When Cs2 I7 Tl3 [P4/mmm] is calculated with HSE06, the calculated minimum direct energy gap is 0.97 eV.
When Mn1 Na1 O4 [P3121] is calculated with PBE, the calculated minimum direct energy gap is 2.29 eV.
We ran HSEsol on Cl6 Cu1 In1 Rb2 [Fm-3m] and found that its calculated minimum direct energy gap is 1.37 eV, its crystallographic density D_x is 3.71 g/cm^3 and its ΔE vs. competing phases is 23 meV/atom.
When Pd1 S6 Ta2 [C2/m] is calculated with HSE06, the calculated minimum direct energy gap is 0.66 eV.
We ran HSE06 on Ba1 Bi1 I1 O2 [Cmcm] and found that its calculated minimum direct energy gap is 4.20 eV and its crystallographic density D_x is 6.55 g/cm^3.
When Mn1 O6 Pb1 Te1 [P312] is calculated with HSE06, the calculated minimum direct energy gap is 2.96 eV.
We ran HSE06 on C2 In1 K1 N4 [R-3m] and found that its calculated minimum direct energy gap is 3.72 eV.
We ran HSE06 on Au1 Rb1 S1 [Cmcm] and found that its calculated minimum direct energy gap is 3.18 eV.
We ran HSE06 on B7 C2 N7 [R3m] and found that its calculated minimum direct energy gap is 7.19 eV.
We ran r²SCAN0 on Cl6 Cs3 La1 [Fm-3m] and found that its calculated minimum direct energy gap is 7.10 eV, its crystallographic density D_x is 2.85 g/cm^3 and its ΔE vs. competing phases is 86 meV/atom.
We ran HSE06 on TlBa2BiTe4 [C2/m] and found that its calculated minimum direct energy gap is 1.45 eV.
We ran r²SCAN on Na5 Ni1 O2 S1 [P4/mmm] and found that its calculated minimum direct energy gap is 1.01 eV.
Experiment gives Ag1 Ga1 S2 (I-42d) a band gap of 2.76 eV (298 K). Experiment gives Ag1 Ga1 S2 (chalcopyrite, I-42d) a density of 4.72 g/cm³ (X-ray). We ran HSE06 on Ag1 Ga1 S2 [Pmc21] and found that its calculated minimum direct energy gap is 1.94 eV and its crystallographic density D_x is 4.61 g/cm^3.
In the lab, C2 Na2 Pd1 (P-3m1) shows a smallest direct gap of 2.09 eV (powder, diffuse reflectance). We ran HSE06 on C2 Na2 Pd1 [P-3m1] and found that its calculated minimum direct energy gap is 1.72 eV.
Experiment gives HgIn2Se4 (I-4) a band gap of 1.58 eV (experimental column of Table 2). We ran r²SCAN+rVV10 on HgIn2Se4 [I-4] and found that its calculated minimum direct energy gap is 1.00 eV.
We ran HSE06 on Lu2 S5 Sn1 Tl2 [R3m] and found that its calculated minimum direct energy gap is 1.86 eV.
When CaZrTeO6 [Pc] is calculated with HSE06, the calculated minimum direct energy gap is 4.59 eV.
When NaPbBiTe3 [Cm] is calculated with HSE06, the calculated minimum direct energy gap is 0.81 eV.
When Rb3 S4 Ta1 [I-43m] is calculated with HSE06, the calculated minimum direct energy gap is 3.56 eV.
We ran r²SCANh on H6 Mg2 Na1 Rb1 [P4/mmm] and found that its calculated minimum direct energy gap is 4.54 eV, its crystallographic density D_x is 2.17 g/cm^3 and its ΔE vs. competing phases is 21 meV/atom.
We ran HSE06 on La1 O3 Y1 [P21/m] and found that its calculated minimum direct energy gap is 5.61 eV.
We ran HSE06 on ordered Cs0.5Li0.5Br [P4/nmm] and found that its calculated minimum direct energy gap is 5.84 eV.
We ran r²SCAN on B1 Li2 O4 Y1 [I-42m] and found that its calculated minimum direct energy gap is 5.09 eV.
We ran HSE06 on PtI2 [R-3] and found that its calculated minimum direct energy gap is 2.15 eV.
We ran HSE06 on α-MnSO4 and found that its calculated minimum direct energy gap is 6.06 eV.
When ZnS (F-43m) is measured, the band gap is 3.6 eV (β, 0 K). We ran PBEsol on cubic ZnS and found that its calculated minimum direct energy gap is 2.09 eV.
We ran HSE06 on rhombohedral PbZrO3 [R3m] and found that its calculated minimum direct energy gap is 4.09 eV.
As measured, CdTe (F-43m) has a band gap of 1.56 eV (zincblende, 300 K). When cubic CdTe is calculated with PBE, the calculated minimum direct energy gap is 0.59 eV.
When Ga1 Re1 Si1 [P4/nmm] is calculated with HSE06, the calculated minimum direct energy gap is 1.29 eV.
We ran HSE06 on Al3 Bi1 Se5 Y1 [P-31m] and found that its calculated minimum direct energy gap is 1.47 eV.
When I2 In1 Tl1 [R-3m] is calculated with HSE06, the calculated minimum direct energy gap is 2.02 eV.
When KBeP [P63/mmc] is calculated with PBE, the calculated minimum direct energy gap is 1.23 eV.